First-principles data

Crystal; Symmetry; System; experiment; Functional; Remark; Result
cesium cadmium nickel fluoride (Cs₂CdNiF₆); Fm-3m, #225; neutral Cs-site vacancy (V_Cs), simulation box of 30 atoms; -; DD-r²SCANH; "not the ground state; doubtful: the run may have ended in a false, metastable or unconverged electronic or spin state"; "calculated largest energy gap near the Fermi level 5.076 eV; calculated energy separation between the highest filled and lowest empty states 0.000 eV"
Mg₂TiSiN₄; Pmn2₁, #31; neutral Si-site vacancy (V_Si), simulation box of 32 atoms; -; DD-r²SCANH; -; "calculated largest energy gap near the Fermi level 1.609 eV; calculated energy separation between the highest filled and lowest empty states 1.530 eV; total spin magnetic moment of the cell 4 μ_B; largest local spin magnetic moment μ_spin 0.679 μ_B"
radium magnesium antimonide (Ra₃Mg₂Sb₄); C2/m, #12; -; -; r²SCAN0; doubtful; "calculated largest energy gap near the Fermi level 0.799 eV; calculated energy separation between the highest filled and lowest empty states 0.799 eV"
strontium tin oxide (Sr₂SnO₄); P4₂/ncm, #138; -; Sr2SnO4 (Cmce): optical gap 4.6 eV (roughly, at an unstated temperature, by optical absorption); HSE06; -; "calculated largest energy gap near the Fermi level 4.646 eV; calculated energy separation between the highest filled and lowest empty states 4.646 eV"
PbSn₂Se₂Te; P3m1, #156; -; -; AM05; doubtful: the k-points may have missed a band edge, or a crossing of bands; "calculated largest energy gap near the Fermi level 0.287 eV; calculated energy separation between the highest filled and lowest empty states 0.287 eV"
β-GaSe; P6₃/mmc, #194; -; band gap 2.0 eV; LDA; -; "calculated largest energy gap near the Fermi level 0.762 eV; calculated energy separation between the highest filled and lowest empty states 0.762 eV"
wolframite-type GaTaO4; P2/c; Ag substituting for Ga, 1 in 4; undoped GaTaO4 (P2/c): band gap 4.61 eV (powder, diffuse reflectance); HSE06; -; "calculated largest energy gap near the Fermi level 2.424 eV; calculated energy separation between the highest filled and lowest empty states 1.652 eV; total spin magnetic moment of the cell 2 μ_B; largest local spin magnetic moment μ_spin 0.894 μ_B"
rubidium actinium indium bromide (RbAcIn₂Br₆); R3, #146; In-site Mg (Mg_In) (site 1 of 2), substituted fraction x = 1/6; -; HSE06; -; "calculated largest energy gap near the Fermi level 2.091 eV; calculated energy separation between the highest filled and lowest empty states 1.067 eV; total spin magnetic moment of the cell 1 μ_B; largest local spin magnetic moment μ_spin 0.179 μ_B"
SbSeCl; P2₁/m, #11; neutral Se-site vacancy (V_Se), simulation box of 24 atoms; -; HSE06+D3(BJ); -; "calculated largest energy gap near the Fermi level 1.784 eV; calculated energy separation between the highest filled and lowest empty states 1.784 eV"
ReI3; P21/m; Cl substituting for I (site 3 of 6), 1 in 18; -; rVV10; -; "calculated largest energy gap near the Fermi level 0.744 eV; calculated energy separation between the highest filled and lowest empty states 0.744 eV"
strontium lead telluride (SrPb₂Te₃); C2/m, #12; Pb-site Sn (Sn_Pb), substituted fraction x = 1/10; -; DD-r²SCANH; -; "calculated largest energy gap near the Fermi level 1.822 eV; calculated energy separation between the highest filled and lowest empty states 1.822 eV"
rubidium copper fluoride (Rb₂CuF₅); P4/mmm, #123; neutral interstitial Cu (Cuᵢ), simulation box of 32 atoms; -; HSE06; doubtful; calculated largest energy gap near the Fermi level 2.622 eV
isokite (CaMgPO₄F); -; -; -; rVV10; -; "calculated largest energy gap near the Fermi level 5.646 eV; calculated energy separation between the highest filled and lowest empty states 5.646 eV"
MgCd₃Se₂Te₂; Cmm2, #35; Te-site P (P_Te), substituted fraction x = 1/8; -; r²SCAN; -; "calculated largest energy gap near the Fermi level 1.347 eV; calculated energy separation between the highest filled and lowest empty states 0.000 eV"
α-NiMoO4; C2/m; Ir substituting for Mo (site 2 of 2), 1 in 4; undoped NiMoO4 (monoclinic alpha-NiMoO4, C2/m): band gap 2.35 eV (powder, UV-Vis absorption); HSE06; -; "calculated largest energy gap near the Fermi level 1.601 eV; calculated energy separation between the highest filled and lowest empty states 1.601 eV; total spin magnetic moment of the cell 8.997 μ_B; largest local spin magnetic moment μ_spin 1.736 μ_B"
MgCrP₂O₇; C2, #5; -; -; WC; doubtful; calculated largest energy gap near the Fermi level 1.300 eV
cesium ruthenium chloride (Cs₂RuCl₆); Fm-3m, #225; -; -; M06-SX; doubtful; calculated largest energy gap near the Fermi level 2.103 eV
Bi₆S₁₁I; C2/m, #12; dopants on nearby sites; -; r²SCANh; -; "calculated largest energy gap near the Fermi level 2.048 eV; calculated energy separation between the highest filled and lowest empty states 2.048 eV"
high-temperature Ru₂Ge₃; -; Ge-site Mo (Mo_Ge) (5-fold site), x_Mo = 8.33%; undoped Ru2Ge3 (tetragonal high-temperature phase, P-4c2): band gap 0.34 eV (high-temperature phase, gap derived from resistivity, resistivity vs temperature); HSE06; -; "calculated largest energy gap near the Fermi level 0.314 eV; calculated energy separation between the highest filled and lowest empty states 0.314 eV; total spin magnetic moment of the cell 2 μ_B; largest local spin magnetic moment μ_spin 1.211 μ_B"
orthorhombic CuGeO₃; Pmma, #51; -; optical gap 3.5 eV (roughly, at an unstated temperature, from the absorption edge); r²SCAN+rVV10; not the ground state; "calculated largest energy gap near the Fermi level 0.960 eV; calculated energy separation between the highest filled and lowest empty states 0.960 eV"
BaZrSiO₅; C2/c, #15; neutral O-site vacancy (V_O) (site 2 of 3), simulation box of 32 atoms; -; LDA; -; "calculated largest energy gap near the Fermi level 2.076 eV; calculated energy separation between the highest filled and lowest empty states 2.076 eV"
Sr2FeNbO6; Fm-3m; Zn substituting for Fe, 1 in 4; undoped Sr2FeNbO6 (cubic double perovskite, Fm-3m): band gap 2.06 eV; HSE06; not the ground state; "calculated largest energy gap near the Fermi level 2.015 eV; calculated energy separation between the highest filled and lowest empty states 0.000 eV; total spin magnetic moment of the cell 14 μ_B; largest local spin magnetic moment μ_spin 4.101 μ_B"
wurtzite-stannite Cu2CdGeS4; Pmn21; Br substituting for S (site 2 of 3), 1 in 16; undoped Cu2CdGeS4 (orthorhombic wurtzite-like, Pmn21): band gap 2.05 eV (quoted from earlier experiment); DD-r²SCANH; -; "calculated largest energy gap near the Fermi level 0.947 eV; calculated energy separation between the highest filled and lowest empty states 0.947 eV; total spin magnetic moment of the cell 0.999 μ_B; largest local spin magnetic moment μ_spin 0.241 μ_B"
magnesium oxide (MgO₂); Pa-3, #205; Mg-site Y (Y_Mg), substituted fraction x = 1/16; MgO2 (Pa-3): optical gap 4.41 eV (nanostructure, UV-Vis absorption); HSE06; -; "calculated largest energy gap near the Fermi level 4.655 eV; calculated energy separation between the highest filled and lowest empty states 0.000 eV; total spin magnetic moment of the cell 1 μ_B; largest local spin magnetic moment μ_spin 0.074 μ_B"